compound; space group; system; theory; remark; ω_max(Γ) [cm^-1]; measured
HgAs2O6; P-31m, No. 162; (0001) biaxial strain, ε_∥ = +2.25%, ε_⊥ = 0; DFT (PBEsol); without LO-TO splitting; 678; -
RbLaS2; R-3m, No. 166; +1% (0001) biaxial strain; DFT (PBE); without LO-TO splitting; 229; -
Pb2MgSe2Te; P-3m1, No. 164; uniaxial strain ∥ [0001]: +2.4%; DFT (PBEsol); without LO-TO splitting; 213; -
cubic perovskite magnesium titanate; -; under 8 GPa pressure; DFT (PBEsol); without LO-TO splitting; 697; MgTiO3 (R-3) at ambient pressure: highest zone-centre phonon 714 cm⁻¹ (powder, 293 K, Raman spectroscopy)